[r²SCAN] Cu4Mn7O16 [Pm]: maximum local magnetic moment = 3.24 μB, magnetisation μ0M = 0.00 T, energy gain of the FM state over the most stable alternative spin configuration = -9 meV per magnetic atom
[PBE] U2ReH6 [Fm-3m], no spin: mass density = 12.58 g/cm^3, cohesive energy (E_coh) = 3.77 eV atom⁻¹, DOS at EF = 1.94 per eV per atom
[r²SCAN] Mn₂Th₃N₆ [No. 139]: formation energy per atom = -1.5 eV atom⁻¹
[r²SCAN] Ti8Mo [P-62m]: mass density = 5.26 g/cm^3, cohesive energy (E_coh) = 4.74 eV atom⁻¹
[r²SCAN] potassium lanthanum double tungstate [No. 82]: cell volume per atom = 15 Å^3/atom
[a Pourbaix diagram (r2SCAN+U, with tabulated energies of ions and oxides)] strontium chromite [No. 152], pH: 7: Pourbaix decomposition energy at pH 7 and 1.23 V = 0.35 eV atom⁻¹, fraction of non-O, non-H atoms dissolved or released as gas at pH 7 and 1.23 V = 100 %, Pilling–Bedworth ratio for the O-containing solids formed at pH 7 and 1.23 V = 0.0
[PBE] La₂NiZn₅ [No. 38]: cell volume per atom = 20 Å^3/atom
[r2SCAN+U] lithium iron dioxide [No. 12]: formation energy per atom = -1.9 eV atom⁻¹ [lab value: LiFeO2 (cubic, Fm-3m): formation enthalpy -769 kJ/mol, or -1.993 eV/atom (298 K)]
[r2SCAN+rVV10] platinic bromide [No. 13]: cell volume per atom = 27 Å^3/atom
[r2SCAN+rVV10] Ba₂PtPo₆ [No. 225]: magnetization M = 0.0 Bohr magnetons per atom
[r²SCAN] Be₄UN₄ [No. 87]: cell volume per atom = 8 Å^3/atom
[r²SCAN] ZrOSe [No. 129]: cell volume per atom = 15 Å^3/atom